We ran GGA-PBE on ordered Ge0.25Si0.75O2 (P3) (-1.5% biaxial strain in (0001), no Poisson relaxation) and found that its electron effective mass is 0.62 m₀.
When SnPbZrNbO6 (Imm2) (under uniaxial strain of +3% in the [100] direction) is calculated with optB88-vdW, the N(E) within ~0.2 eV of EF is 0.256 states/eV per atom.
When ScAlTe2H2 (Pmm2) (pressurized to 4 GPa) is calculated with r²SCAN, the N(E) within ~0.2 eV of EF is 0.179 states/eV per atom.
When CuMn5O8 (I-4m2) is calculated with r²SCAN, the net magnetization is 1.43 μ_B/atom.
When Ba2CdGeO5 (Pmm2) is calculated with GGA-PBE, the V/N is 17.4 Å³/atom.
When LiH4BiO4 (P2/m) is calculated with PBE+D3(BJ), the electron effective mass is 0.71 m₀.
When a two-dimensional structure of Sb2S3 (antimony(III) sulfide) (+1.5% in-plane biaxial strain) is calculated with GGA-PBEsol, the ionisation energy is 5.43 eV.
When Zn2NCl (P3m1) (+3% biaxial strain in the (0001) plane, other dimensions held) is calculated with GGA-PBE (remark: doubtful: the gap is so narrow that the bands may be crossed or inverted), the computed Eg (direct) is 0.065 eV. Measurements on unstrained Zn2NCl (Pna21) find a band gap of 3.21 eV.
We ran GGA-PBE on Pd4C (Pm-3m) and found that its density of states at the Fermi energy is 0.823 states/eV per atom.
We ran GGA-PBE on NaHZnP2O7 (P-1) (+3% uniaxial strain along [100], other dimensions held) and found that its E_strained − E_unstrained is 2.210 meV/atom and its uniaxial stress (+ tensile, − compressive) is 2.070 GPa.
We ran HSE on rutile TiO2 (P42/mnm) (+3% biaxial strain in the (001) plane) and found that its computed energy band gap is 3.33 eV. Experimentally, unstrained TiO2 (rutile, P42/mnm) has a band gap of 3.0 eV (bulk).
We ran GGA-PBEsol on L12 ScIn3 (under biaxial strain of +2% in the (001) plane) and found that its volumetric mass density is 7.154 g/cm³, its avg. NN distance rNN is 3.156 Å, its shortest center-to-vertex distance in the In coordination polyhedron is 3.156 Å, its maximum distance from In to its first-shell neighbors is 3.210 Å and its strain perpendicular to the (001) plane is -1.438 %.
When rock-salt yttrium(III) nitride is calculated with DFT-LDA (remark: without LO-TO splitting), the top zone-centre optical mode is 188 cm-1.
We ran rev-vdW-DF2 on CoTe2 (P63/mmc) and found that its volumetric mass density is 7.524 g/cm³, its avg. NN distance rNN is 2.570 Å, its a-axis lattice constant is 3.621 Å, its cell length c is 12.21 Å and its minimum Co–neighbor distance d_min is 2.570 Å. Measurements on CoTe2 (marcasite, Pnnm) find a density of 8 g/cm³ (from X-ray cell).
We ran GGA-PBE on Lu4Co7Ni3Ga4 (R-3m) and found that its a-axis lattice constant is 5.110 Å and its cell length c is 34.77 Å.
When Cs2Tl2Br3Cl3 (Fmm2) (under uniaxial strain of +0.8% in the [010] direction) is calculated with r2SCAN+D4, the electron effective mass is 0.28 m₀.
We ran PET-MAD-S 1.6+D3(BJ) (machine-learned potential) on In8TeSSe6 (Cm) (under biaxial strain of -1.6% in the (100) plane) and found that its E_strained − E_unstrained is 3.959 meV/atom and its mean in-plane normal stress in the tension-positive convention is -1.403 GPa.
When CsCl-type ruthenium monoaluminide is calculated with GGA-PBE, the elastic stiffness constant C44 is 124.1 GPa, the Poisson's ratio (Voigt–Reuss–Hill average) is 0.274, the polycrystalline P-wave velocity is 6.642 km s⁻¹, the S-wave velocity of the polycrystalline material is 3.703 km s⁻¹ and the elastic-constant Debye temperature TD is 514.0 K. In the lab, it shows a Poisson's ratio of 0.28 (polycrystal, experimental column of Table 8).
We ran GGA-PBE on delafossite silver cobaltite (R-3m) (remark: without LO-TO splitting) and found that its top zone-centre optical mode is 521 cm-1.
When Ti2Sn3O10 (Cmm2) is calculated with HSE, the computed energy band gap is 3.47 eV.
We ran MS2 on a two-dimensional structure of ZrSeTe (-1% in-plane biaxial strain) and found that its N(E) within ~0.2 eV of EF is 0.232 states/eV per atom, its E_strained − E_unstrained is 2.549 meV/atom and its average in-plane stress (tensile positive) is -0.601 N/m.
We ran GW (G₀W₀@PBE) on InGa3S4 (P3m1) and found that its computed Eg (direct) is 2.246 eV.
When antifluorite Rb2O (Fm-3m) is calculated with GGA-PBEsol, the softest optical mode frequency at q = 0 (negative if unstable) is 106.7 cm-1, the orientationally averaged electronic relative permittivity εr,∞ is 3.578, the long-wavelength index of refraction (isotropic average) is 1.892 and the optical anisotropy Δn (ne − no) is 0.000.
When a two-dimensional structure of ZrTiSeS3O2 is calculated with DFT-LDA (remark: doubtful), the ionisation energy is 5.37 eV.
We ran r²SCAN on InCuAl2O4 (P-6m2) and found that its V/N is 10.8 Å³/atom.
When Co5Cu3 (Fmm2) (under biaxial strain of -1.5% in the (010) plane) is calculated with GGA-PBE, the net magnetization is 0.99 μ_B/atom.
We ran AM05 on wurtzite InP (P63mc) and found that its computed Eg (direct) is 0.686 eV. As measured, InP (P63mc) has a band gap of 1.42 eV (nanostructure, 300 K, photoluminescence).
We ran rev-vdW-DF2 on Ge2BiSb3Te8 (Pm) (-1.6% biaxial strain in the (001) plane) and found that its V/N is 31.0 Å³/atom.
We ran DFT-LDA on orthorhombic FeSe (Cmme) (+1.5% biaxial strain in the (001) plane, other dimensions held) and found that its net magnetization is 0.00 μ_B/atom.
When TiN (titanium(III) nitride) (I4/mmm) (pressurized to 10 GPa) is calculated with GGA-PBEsol, the a-axis lattice constant is 2.940 Å, the cell length c is 4.168 Å, the volumetric mass density is 5.705 g/cm³, the avg. NN distance rNN is 2.079 Å and the average distance from the Ti site to its 6 nearest neighbors is 2.080 Å. Experiment gives TiN (fcc, Fm-3m) at ambient pressure a density of 5.42 g/cm³ (from lattice parameter).
When ordered ZnS0.75Se0.25 (P3m1) is calculated with r2SCANh, the computed energy band gap is 2.65 eV.
When SnSb2S2Te2 (I-4m2) is calculated with AM05, the V/N is 27.8 Å³/atom.